DFT results

NS2O [P-1] by rVV10 → lowest optical phonon at the zone centre (negative if imaginary) 38.88 cm⁻¹
MgBe2SeS2 [#9], +2.4% axial strain along [001] at fixed cross-section by CHGNet 0.3.0+D3(BJ) (machine-learned potential) → lowest optical phonon at the zone centre (negative if imaginary) 74.12 cm⁻¹
TiV2Ru [#216] by SevenNet-0 (machine-learned potential) → lowest optical phonon at the zone centre (negative if imaginary) 59.36 cm⁻¹
Pd5Pt [#123], using the Pd5Ni cell parameters by MACE-MPA-0 (machine-learned potential) → lowest optical phonon at the zone centre (negative if imaginary) 72.68 cm⁻¹
LaPtGe3 [#107], uniaxial strain ε = -1.5% along [001] by DFT-r2SCAN → lowest optical phonon at the zone centre (negative if imaginary) 78.08 cm⁻¹
hexagonal-diamond Ge [P63/mmc] by DFT-r2SCAN → lowest optical phonon at the zone centre (negative if imaginary) 58.51 cm⁻¹, mean lattice thermal conductivity at 300 K 48.95 W/(m K), lattice thermal conductivity across the c axis at 300 K 50.31 W/(m K), lattice thermal conductivity along the c axis at 300 K 46.23 W/(m K), mean lattice thermal conductivity at 300 K with a single isotope of each element 55.56 W/(m K); vs measured: Ge (Fd-3m): thermal conductivity 59 W/(m K) (300 K), thermal conductivity 60 W/(m K) (300 K, handbook value); Ge (diamond, Fd-3m): thermal conductivity 0.59 W/(cm K) (298 K)
MgHgZnTe3 [#25] by DFT-PBEsol → lowest optical phonon at the zone centre (negative if imaginary) 21.75 cm⁻¹
MgTiCuPt [#216] by MACE-MPA-0 (machine-learned potential) → lowest optical phonon at the zone centre (negative if imaginary) 84.82 cm⁻¹
Cs2AuInH6 [#8] by PET-OMat-S (machine-learned potential) → lowest optical phonon at the zone centre (negative if imaginary) 33.76 cm⁻¹
PbO2 [#141], +1.5% (100) biaxial strain by PET-MAD-S 1.6 (machine-learned potential) → lowest optical phonon at the zone centre (negative if imaginary) 86.62 cm⁻¹
Li3Te2 [#164] by DFT (LDA) → lowest optical phonon at the zone centre (negative if imaginary) 12.64 cm⁻¹
PdPt2As2 [R-3m] by DFT-r2SCAN → lowest optical phonon at the zone centre (negative if imaginary) 38.25 cm⁻¹
Ag6TeO6 [#148] by MACE-MPA-0 (machine-learned potential) → lowest optical phonon at the zone centre (negative if imaginary) 37.60 cm⁻¹
Ta2V3 [Fmmm], at 4 GPa by DFT-PBEsol → lowest optical phonon at the zone centre (negative if imaginary) 58.92 cm⁻¹
CuAuZnSiSe4 [I-4] by DFT-r2SCAN → lowest optical phonon at the zone centre (negative if imaginary) 14.68 cm⁻¹
V2CAl [#166] by DFT-HSE06 → lowest optical phonon at the zone centre (negative if imaginary) 179.5 cm⁻¹
KHg2AlS4 [#23], under an applied pressure of 1.5 GPa by DFT-r2SCAN → lowest optical phonon at the zone centre (negative if imaginary) 41.95 cm⁻¹, mean electronic relative permittivity 5.290, long-wavelength refractive index (mean over directions) 2.300
FePtPdNi5 [#123] by DFT-PBEsol → lowest optical phonon at the zone centre (negative if imaginary) 117.3 cm⁻¹
Cd2HgZnS4 [#8] by PET-OMat-S (machine-learned potential) → lowest optical phonon at the zone centre (negative if imaginary) 30.64 cm⁻¹
Mo2RhAg [Pmmm], on the lattice of Mo2RhNi by DFT-PBEsol → lowest optical phonon at the zone centre (negative if imaginary) 132.8 cm⁻¹
Ca2O2Cl3 [#12], uniaxial strain ε = -3% along [100] by DFT-PBEsol → lowest optical phonon at the zone centre (negative if imaginary) 91.46 cm⁻¹
CaScCu2Pb2 [#164], +1% (0001) biaxial strain by SevenNet-0 (machine-learned potential) → lowest optical phonon at the zone centre (negative if imaginary) 47.79 cm⁻¹
InAlGa2TeSe3 [#8], +0.8% (100) biaxial strain by PET-MAD-S 1.6+D3(BJ) (machine-learned potential) → lowest optical phonon at the zone centre (negative if imaginary) 48.85 cm⁻¹
Cd4Zn2Se2Te3S [#1], +2% (100) biaxial strain by MACE-MPA-0 (machine-learned potential) → lowest optical phonon at the zone centre (negative if imaginary) 37.78 cm⁻¹